formula	space group	system	experimental value	functional	remark	result
Sr2PtH6	Cmce	-	-	HSE06 hybrid DFT	-	calculated lowest direct bandgap 2.211 eV
Bi5SbSe3Te6	Cm	two-dimensional (2D) nanosheet, number of layers: 2	-	HSE12	-	calculated lowest direct bandgap 1.011 eV
Rb2CdSbH	P21/m	(010)-oriented surface, 9.4 Å slab	-	HSE06 hybrid DFT	-	calculated lowest direct bandgap 1.610 eV
SrCaO2	P4/mmm	(110) surface, 7.4 Å film	-	r2SCAN meta-GGA	-	calculated lowest direct bandgap 2.919 eV
LaSeO3F	P21/m	(010)-oriented surface, 3.7 Å slab	-	HSE12s	-	calculated lowest direct bandgap 5.451 eV
Cs2SiH6	Fm-3m	(110)-oriented surface, 11.8 Å slab	-	HSE06 hybrid DFT	-	calculated lowest direct bandgap 3.292 eV
ordered Sn0.25Ge0.75	Imm2	(010)-oriented surface, slab thickness 13.7 Å, H-passivated	-	HSE06 hybrid DFT	doubtful	calculated lowest direct bandgap 0.214 eV
CuPbAsO4	P-1	(010)-oriented surface, 11.4 Å slab	-	r2SCAN meta-GGA	-	calculated lowest direct bandgap 2.301 eV
Cd2ZnS2Te	Cm	(010)-oriented surface, 4.1 Å slab	-	BEEF-vdW	-	calculated lowest direct bandgap 2.226 eV
orthorhombic TlO4Cl	Pnma	(001) surface, 11.2 Å film	-	HISS	-	calculated lowest direct bandgap 6.998 eV
Ga3NP2	Imm2	(010)-oriented surface, 5.5 Å slab	-	evGW0@r²SCAN	-	calculated lowest direct bandgap 2.318 eV
La2GeI2	R-3m	-	-	HSE06+D3	-	calculated lowest direct bandgap 0.818 eV; directionally averaged hole effective mass (harmonic mean) 0.727 m_e
Ca2Hf3O8	C2/m	(100) surface, 15.7 Å film	-	HSEsol	-	calculated lowest direct bandgap 4.772 eV
16H polytype of CdI2	P63mc	two-dimensional (2D) nanosheet, 1L nanosheet	CdI2 (4-layer polytype, P-3m1): smallest direct gap = 3.6 eV (film, 150 nm, 295 K, optical absorption)	rev-vdW-DF2	-	calculated lowest direct bandgap 2.593 eV
AuSnInSe3	Cmcm	-	-	HISS+SOC	-	calculated lowest direct bandgap 1.219 eV; directionally averaged hole effective mass (harmonic mean) 0.354 m_e
UCdO4	Cmmm	(010)-oriented surface, 10.6 Å slab	-	r2SCAN meta-GGA	-	calculated lowest direct bandgap 2.126 eV
CuAlSe2	R3m	(11-20)-oriented surface, 7.9 Å slab	bulk CuAlSe2 (I-42d): band gap = 2.67 eV (direct)	HSE06 hybrid DFT	-	calculated lowest direct bandgap 2.336 eV
CdGeBr4	C2/m	two-dimensional (2D) nanosheet, number of layers: 2	-	LDA (VWN)	-	calculated lowest direct bandgap 2.676 eV
ordered ZnS0.25Se0.75	Cm	(010)-oriented surface, 9.8 Å slab	-	BEEF-vdW	-	calculated lowest direct bandgap 1.922 eV
Ga3Al2N2As3	R3m	(11-20)-oriented surface, 5.5 Å slab	-	HSE03	-	calculated lowest direct bandgap 1.042 eV
Ba4GeBr4	C2/m	(110)-oriented surface, 13.5 Å slab	-	GAM	-	calculated lowest direct bandgap 0.406 eV
Bi2S3	R-3c	(0001)-oriented surface, 12.4 Å slab	Bi2S3 (Pnma): smallest direct gap = 1.7 eV (electrodeposited film)	HSE12	-	calculated lowest direct bandgap 2.291 eV
ordered W0.5Mo0.5S0.5Se1.5	P2/m	-	-	r²SCAN+D3(BJ)	-	calculated lowest direct bandgap 1.363 eV
MgCu2SnSe4	Pmn21	-	-	r2SCAN meta-GGA	-	calculated lowest direct bandgap 0.290 eV